Calculated properties

| Crystal | Symmetry | Case | experimental value | Theory | Result |
|---|---|---|---|---|---|
| MnNiSn | F-43m | compare: mixture | - | RPBE against the same mixture | energy above the competing-phase mixture (RPBE) 35 meV/atom |
| Rb<sub>2</sub>MgCrCl<sub>6</sub> | Cmmm | - | - | r²SCAN+rVV10 | D<sub>calc</sub> 3.10 g cm⁻³; cohesive energy E<sub>c</sub> 3.57 eV atom⁻¹; density of states at the Fermi energy 0.089 per eV per atom |
| Au2Ga2Sn | P63/mmc | - | - | r²SCAN | G 23 GPa; Young's modulus 64 GPa |
| Sr2CuTiO5 | P4/mmm | double counting: following, kelvin: 600 | - | PBEsol+DMFT at 600 K, paramagnetic | largest long-lived local moment of the paramagnet along a single axis from dynamical mean-field theory 0.8 μ_B; largest equal-time local moment along one axis in DMFT 0.93 μ_B |
| NaHoO<sub>2</sub> | R-3m | - | - | r²SCAN | formation energy from the elements -3.09 eV atom⁻¹ |
| CsHg<sub>2</sub> | Imma | - | - | r²SCAN+rVV10 | mean atomic volume 35.9 Å³/atom |
| trirutile cobalt(II) tantalate | - | - | optical gap 3.22 eV (taking the gap as direct, at an unstated temperature, by diffuse reflectance, on a powder) | PBEsol+DMFT at 600 K, paramagnetic | largest equal-time local moment along one axis in DMFT 2.89 μ_B; largest long-lived local moment of the paramagnet along a single axis from dynamical mean-field theory 2.9 μ_B; DMFT band gap in the paramagnetic phase 2.7 eV |
| diamminedichloronickel(II) | C2/m | - | - | HSE06+D3 | mean atomic volume 10.3 Å³/atom |
| Cs2AgInBr6 | P-3m1 | - | - | HSEsol | formation energy from the elements -1.31 eV atom⁻¹ |
| Ta<sub>3</sub>MnCo<sub>8</sub> | P-4m2 | - | - | r²SCAN | mean atomic volume 12.6 Å³/atom |
| Ag<sub>2</sub>BeBr<sub>4</sub> | I-42m | - | - | r²SCAN+rVV10 | magnetization M 0.00 μB per atom |
| caesium chlorate | R3m | - | - | r²SCAN0 | magnetization M 0.00 μB per atom |